DFT results

[DFT-r2SCAN] B2CSe (space group I-42d, tetragonal): harmonic mean of the directional hole effective masses = 0.332 m0
[TASK] Ba4YSbO8 (space group Cmmm, orthorhombic): harmonic mean of the directional hole effective masses = 3.599 m0
[SCAN+rVV10] MgCu2SiSSe3 (space group Cm, monoclinic), -0.8% biaxial strain in the (001) plane: harmonic mean of the directional hole effective masses = 0.518 m0
[HLE16] Sr2GeO4 (space group Ama2, orthorhombic) (remark: doubtful): harmonic mean of the directional hole effective masses = 1.765 m0
[DFT-r2SCAN] PbSnS3 (space group Cmcm): harmonic mean of the directional hole effective masses = 0.595 m0, Voigt–Reuss–Hill shear modulus = 25.56 GPa, Young's modulus (Voigt–Reuss–Hill average) = 63.89 GPa, Voigt-Reuss-Hill Poisson ratio ν_VRH = 0.250, polycrystalline longitudinal sound velocity = 3.599 km/s
[DFT-PBEsol] Na8Mo2N4SO3 (space group P1, triclinic), at 5 GPa (remark: doubtful): harmonic mean of the directional hole effective masses = 5.197 m0
[GLLB-SC] chalcopyrite CuGaTe2, +1% uniaxial strain along [110]: harmonic mean of the directional hole effective masses = 0.159 m0; vs observed: CuGaTe2 (I-42d): hole mass 0.65 m_e (powder, doped, 300 K, density-of-states mass from measured Seebeck and Hall data)
[SOGGA] TiPtS4 (space group P2/m): harmonic mean of the directional hole effective masses = 0.522 m0